r2SCAN meta-GGA predicts that TiSc2SrO6 (Imm2) (remark: doubtful: it includes the strain energy of another functional's geometry) has a formation energy of -3.50 eV per atom.

Stillinger-Weber (force field) predicts that Zn2SSe (Cm) (+1% biaxial strain in the (100) plane) has a volume of 21.7 Å³ per atom.

As measured, BaTiO3 (Pm-3m) has a band gap of 3.41 eV (thermal gap from high-temperature equilibrium conductivity (above 600 C), conductivity minimum vs PO2). r²SCANh gives cubic BTO a calculated minimum direct band gap of 3.034 eV.

GGA-PBE gives Sn2CoMnO6 (R3) ((0001)-plane biaxial strain: -1.5%) (remark: not the ground state; doubtful) a N(E) within ~0.2 eV of E_F of 0.180 states/eV per atom and a spin polarization near the Fermi level of 28.69 %.

PBE+D3(BJ) gives Nb2W3S5Se5 (Cm) a formation energy of -0.86 eV per atom.

GGA-PBE gives orthorhombic zinc silicon nitride ([010]–[001] shear strain: +4.5%) a harmonic average of the effective mass of holes over crystal directions of 1.166 m₀, a total energy per atom referenced to zero strain of 7.339 meV per atom and a shear stress of 4.935 GPa.

GGA-PBEsol gives a freestanding sheet of MoSTe (biaxially strained in plane by +3%) (remark: without LO-TO splitting) a highest-frequency Γ mode without LO–TO splitting of 402 1/cm.

MACE-MPA-0 (machine-learned potential) predicts that tungsten tetraboride (Immm) has a Debye temperature derived from elastic moduli of 753.9 K.

Experimentally, H3Cu2O3Cl (R-3m) has a volume of 10.50 Å³/atom (diffraction). MACE-MPA-0 (machine-learned potential) gives H3Cu2O3Cl (R-3m) a volume of 11.1 Å³ per atom.

MACE-MPA-0 (machine-learned potential) predicts that Al5Ru (Amm2) has a formation energy of -0.23 eV per atom.

GGA-PBEsol predicts that PdNa2H4 (I4/mmm) has a volume of 12.9 Å³ per atom.

GGA-PBEsol gives NbZrHf2N4 (P-6m2) a volume of 11.2 Å³ per atom.